DFT results

Within DFT (r2SCAN), a 2D sheet of WS2 (isotropic in-plane strain of +0.75%) is found to have a lowest zone-center optical phonon frequency (negative if imaginary) of 291.2 cm⁻¹. Within GW (G0W0@PBE), ordered Ga0.5Al0.5N in Pmn21 is found to have a calculated minimum direct energy gap of 4.370 eV. Co8Zn2Al3 in R3c was studied in DFT (PBE), where its average volume per atom equals 12.0 Å^3/atom. CrMnBi2 in P-3m1 was studied in PET-OMat-S (machine-learned potential), where its K0 equals 56 GPa. trigonal Se (under biaxial strain of +1.6% in the (10-10) plane, other dimensions fixed) was studied in PET-OMat-S+D3(BJ) (machine-learned potential), where its lowest zone-center optical phonon frequency (negative if imaginary) equals 107.3 cm⁻¹. Within DFT (PBEsol), TaMo2CrN4 in P3m1 (at a pressure of 9 GPa) (remark: doubtful) is found to have a unit-cell edge length a of 2.815 Å, a lattice parameter c of 10.94 Å, a mass density of 10.64 g/cc, a mean nearest-neighbor separation of 2.107 Å, a smallest first-neighbour distance of molybdenum of 2.116 Å and a largest Mo–ligand distance in the first coordination shell of 2.187 Å. ordered MoSe0.25Te1.75 in Pm was studied in HSE06@PBE, where its calculated VBM–CBM gap equals 1.08 eV. A sheet of W2SSe3 was studied in DFT (PBEsol) (remark: doubtful), where its me* equals 0.45 m0. NiCuAl2 in Imm2 was studied in PET-OMat-S (machine-learned potential) (remark: without LO-TO splitting), where its highest phonon wavenumber at q = 0 (without LO–TO splitting) equals 379 cm⁻¹. InGa3Al2N6 in Cm was studied in PET-OMat-S+D3(BJ) (machine-learned potential), where its K0 equals 173 GPa. EuSrAsI in R3m (under +4.5% shear between [1-100] and [0001]) was studied in DFT (r2SCAN), where its total magnetic moment per atom equals 1.75 μ_B/atom. Within GFN1-xTB (tight binding), Mo6PbSe4S4 in P-1 is found to have an isotropic shear modulus μ (Hill approximation) of 27.46 GPa and a VRH Young's modulus of 72.30 GPa. Sc3Ti2N3O4 in Immm was studied in DFT (PBEsol), where its average volume per atom equals 11.1 Å^3/atom. Within revTPSS, AlVO4 in I-4m2 (lattice parameters set to GaVO4 values) is found to have a calculated VBM–CBM gap of 0.64 eV. In2Te5 in I4/m was studied in DFT (LDA), where its reciprocal of the direction-averaged inverse hole effective mass equals 0.281 m0, its isotropic shear modulus μ (Hill approximation) equals 16.45 GPa, its VRH Young's modulus equals 39.89 GPa, its elastic stiffness coefficient c11 equals 47.69 GPa and its elastic stiffness coefficient c12 equals 6.67 GPa. Within DFT (PBE), rock-salt GeTe is found to have an isotropic shear modulus μ (Hill approximation) of 40.72 GPa, a VRH Young's modulus of 95.21 GPa, an elastic stiffness coefficient c11 of 143.9 GPa, an elastic stiffness coefficient c12 of -0.05 GPa and an elastic stiffness coefficient c44 of 27.27 GPa. In the lab, GeTe (R3m) shows a shear modulus of 23.4 GPa (ultrasonic pulse-echo time of flight) and a Young's modulus of 50.9 GPa (resonant ultrasound spectroscopy at room temperature). VCoB2 in I-4m2 (at 2.5 GPa) was studied in optB88-vdW, where its calculated VBM–CBM gap equals 0.00 eV. GaSc3O6 in Cm was studied in MACE-MPA-0 (machine-learned potential), where its average volume per atom equals 11.9 Å^3/atom. V2O5 in Cmmm (on the lattice of Ta2O5) was studied in LAK, where its electronic density of states near the Fermi level (within about 0.2 eV) equals 0.222 states/eV per atom. Within DFT (LDA), 4H-Ag (P63/mmc before relaxation) is found to have a K0 of 134 GPa. As measured, Ag (fcc, Fm-3m) has a bulk modulus of 104 GPa (293 K, adiabatic). In4B4As3P5 in Pmm2 was studied in DFT (r2SCAN), where its average volume per atom equals 18.7 Å^3/atom. Within DFT (PBE), Hf2Au in I4/mmm is found to have a lowest zone-center optical phonon frequency (negative if imaginary) of 87.78 cm⁻¹. Within DFT (r2SCAN), K2AuPCl6 in Fm-3m is found to have an average volume per atom of 25.7 Å^3/atom. LiNbO3-type LiTaO3 (+0.8% axial strain in the [0001] direction) was studied in PET-OMat-S (machine-learned potential), where its elastic strain energy equals 0.502 meV/atom and its σ (uniaxial, tension positive) equals 1.793 GPa.